hybrid DFT (HSE06) predicts that a neutral In vacancy (site 3 of 3) in Sc3In5 (Cmmm) (32-atom cell) has an electronic DOS in a window of about ±0.4 eV centered on the Fermi energy of 0.495 states/eV per atom.
HISS predicts that a ruthenium-for-cobalt substitution in tetragonal cobalt distannide (I4/mcm, no. 140) (1 out of 8) has an electronic DOS in a window of about ±0.4 eV centered on the Fermi energy of 0.272 states/eV per atom.
DFT (r2SCAN) predicts that a gallium-for-manganese substitution in rhombohedral Ag1 Mn1 Se2 (R3m, no. 160) (1 out of 7) (remark: not the ground state) has an electronic DOS in a window of about ±0.4 eV centered on the Fermi energy of 0.322 states/eV per atom, a spin polarization P close to the Fermi level of 96.70 %, a total spin moment m_s of the cell of 24 μB and a highest spin moment of any atom of 4.103 μB.
HSEsol predicts that orthorhombic Mg1 N3 Zr2 (Pnma, no. 62) has an electronic DOS in a window of about ±0.4 eV centered on the Fermi energy of 0.145 states/eV per atom.
DFT (PBEsol) predicts that tetragonal Ge1 Mg1 Pd4 Pt1 (P4/mmm, no. 123) has an electronic DOS in a window of about ±0.4 eV centered on the Fermi energy of 0.720 states/eV per atom.
HSEsol predicts that tetragonal Ga3 Mg1 Pt1 (I4mm, no. 107) has an electronic DOS in a window of about ±0.4 eV centered on the Fermi energy of 0.278 states/eV per atom.
rSCAN gives orthorhombic Mo1 Nb1 S8 W2 (Pmm2, no. 25) an electronic DOS in a window of about ±0.4 eV centered on the Fermi energy of 0.273 states/eV per atom.
DFT (PBEsol) predicts that tetragonal Ir3 La2 Mn1 P4 (P-4m2, no. 115) has an electronic DOS in a window of about ±0.4 eV centered on the Fermi energy of 0.533 states/eV per atom.
DFT (PBEsol) predicts that a neutral Al-on-Ir antisite in IrCoNi2Al4 (I4mm) (32-atom cell) has an electronic DOS in a window of about ±0.4 eV centered on the Fermi energy of 0.484 states/eV per atom.
DFT (PBEsol) predicts that a neutral carbon-on-nitrogen antisite (site 2 of 3) in trigonal C3 Hf5 N3 Zr1 (P3m1, no. 156) (cell size N_atoms = 36) has an electronic DOS in a window of about ±0.4 eV centered on the Fermi energy of 0.212 states/eV per atom.
DFT (r2SCAN) predicts that ZrMoAl6 (P4/mmm) has an electronic DOS in a window of about ±0.4 eV centered on the Fermi energy of 0.327 states/eV per atom.
DFT (r2SCAN) predicts that a lead-for-zirconium substitution in triclinic Cr1 N6 Ti3 Zr2 (P-1, no. 2) (1 out of 4) has an electronic DOS in a window of about ±0.4 eV centered on the Fermi energy of 0.355 states/eV per atom, a spin polarization P close to the Fermi level of -14.27 %, a total spin moment m_s of the cell of 3.974 μB and a highest spin moment of any atom of 2.414 μB.
r2SCAN+rVV10 gives tetragonal Au1 Ga2 Se4 (P-42m, no. 111) an electronic DOS in a window of about ±0.4 eV centered on the Fermi energy of 0.430 states/eV per atom.
DFT-LDA predicts that quadruple perovskite LaFe₄Cu₃O₁₂ has an electronic DOS in a window of about ±0.4 eV centered on the Fermi energy of 0.463 states/eV per atom, a spin polarization P close to the Fermi level of -28.79 % and a highest spin moment of any atom of 2.932 μB. In the lab, LaFe4Cu3O12 (Im-3) shows an ordered moment of 4 μB (for Fe, 50 K, neutron powder diffraction).
hybrid DFT (HSE06) predicts that an oxygen-for-carbon substitution in tetragonal C1 Hf1 N2 Zr2 (I4/mmm, no. 139) (1 out of 5) has an electronic DOS in a window of about ±0.4 eV centered on the Fermi energy of 0.253 states/eV per atom.
hybrid DFT (HSE06) predicts that neutral interstitial hydrogen in cubic Cu4 Hf1 Ir1 (F-43m, no. 216) (cell size N_atoms = 24) has an electronic DOS in a window of about ±0.4 eV centered on the Fermi energy of 0.440 states/eV per atom.
DFT (r2SCAN) gives monoclinic B4 Co2 Fe1 Ni1 (Pm, no. 6) an electronic DOS in a window of about ±0.4 eV centered on the Fermi energy of 0.343 states/eV per atom.
r2SCAN+SOC gives a neutral bismuth-on-antimony antisite in monoclinic As2 Bi1 Sb1 (Pm, no. 6) (cell size N_atoms = 32) an electronic DOS in a window of about ±0.4 eV centered on the Fermi energy of 0.147 states/eV per atom.
TASK predicts that tetragonal Ir5 P1 Zr1 (P4/mmm, no. 123) has an electronic DOS in a window of about ±0.4 eV centered on the Fermi energy of 0.488 states/eV per atom.
hybrid DFT (HSE06) predicts that a bismuth-for-antimony substitution (10-fold site) in triclinic Ni5 Sb2 (P-1, no. 2) (1 out of 8) has an electronic DOS in a window of about ±0.4 eV centered on the Fermi energy of 0.450 states/eV per atom.
r2SCAN+SOC gives In substituting for Al (site 1 of 3) in Cu4ZnAl3 (Pmma) (1 in 12) an electronic DOS in a window of about ±0.4 eV centered on the Fermi energy of 0.194 states/eV per atom.
DFT (PBEsol) predicts that S substituting for Se (next to 4 Rh) in MnRh5Se8 (I-4m2) (1 in 16) has an electronic DOS in a window of about ±0.4 eV centered on the Fermi energy of 0.511 states/eV per atom, a spin polarization P close to the Fermi level of 8.73 %, a total spin moment m_s of the cell of 4.444 μB and a highest spin moment of any atom of 3.203 μB.
DFT (r2SCAN) gives ScHfN2 (R-3m) an electronic DOS in a window of about ±0.4 eV centered on the Fermi energy of 0.207 states/eV per atom.
DFT (PBEsol) gives monoclinic C2 Hf3 N3 Zr2 (C2/m, no. 12) an electronic DOS in a window of about ±0.4 eV centered on the Fermi energy of 0.224 states/eV per atom.